DFT results

In experiments on MgTiO3 (R-3), the highest zone-centre phonon is 714 cm⁻¹ (powder, 293 K, Raman spectroscopy). DFT (r2SCAN) predicts that MgTiO3 in R3m (remark: without LO-TO splitting) has a highest zone-center phonon frequency of 736 cm-1.

MACE-MPA-0 (machine-learned potential) gives trigonal Co-Ni-Pd compound CoNi$_2$Pd in P3m1 (remark: without LO-TO splitting) a highest zone-center phonon frequency of 267 cm-1.

DFT (r2SCAN) gives trigonal potassium thallium bromide (KTlBr$_2$) in P$\bar{3}$m1 (remark: without LO-TO splitting) a highest zone-center phonon frequency of 129 cm-1.

MACE-MPA-0 (machine-learned potential) predicts that rhombohedral calcium zinc oxide (CaZnO$_2$) in R3m (remark: without LO-TO splitting) has a highest zone-center phonon frequency of 481 cm-1.

r2SCAN+D3(BJ)-ATM predicts that orthorhombic In$_3$GaAs$_3$Bi in Amm2 (remark: without LO-TO splitting) has a highest zone-center phonon frequency of 215 cm-1.

Tersoff (force field) gives orthorhombic GeSi$_2$ in Imm2 (remark: without LO-TO splitting) a highest zone-center phonon frequency of 514 cm-1.

Measurements on unstrained Ge (diamond type, Fd-3m) find a highest zone-centre phonon of 301 cm⁻¹ (Raman scattering). DFT-PBE gives 4H-Ge in P63/mmc (+2.25% biaxial strain in the (0001) plane) (remark: without LO-TO splitting) a highest zone-center phonon frequency of 269 cm-1.

PET-MAD-S 1.6+D3(BJ) (machine-learned potential) gives tetragonal indium gallium antimonide (In$_5$GaSb$_6$) in P$\bar{4}$m2 (remark: without LO-TO splitting) a highest zone-center phonon frequency of 205 cm-1.

As measured, unstrained Te (P3221) has a highest zone-centre phonon of 142 cm⁻¹ (Raman). PBEsol+D3 gives trigonal Te in P3121 (-3% biaxial strain in the (0001) plane) (remark: without LO-TO splitting) a highest zone-center phonon frequency of 113 cm-1.

DFT-PBEsol gives orthorhombic Si$_2$N$_2$O in Cmc2$_1$ (-3% (010) biaxial strain) (remark: without LO-TO splitting) a highest zone-center phonon frequency of 1084 cm-1.

PET-OMat-S (machine-learned potential) gives MnFePt6 in Fm-3m (remark: not the ground state; without LO-TO splitting) a highest zone-center phonon frequency of 205 cm-1.

Experiment gives unstrained K2CaC2O6 (R-3m) a highest zone-centre phonon of 1401 cm⁻¹ (Raman spectroscopy). DFT-PBEsol predicts that bütschliite K$_2$CaC$_2$O$_6$ (under uniaxial strain of +1.5% in the [1$\bar{1}$00] direction) (remark: without LO-TO splitting) has a highest zone-center phonon frequency of 1416 cm-1.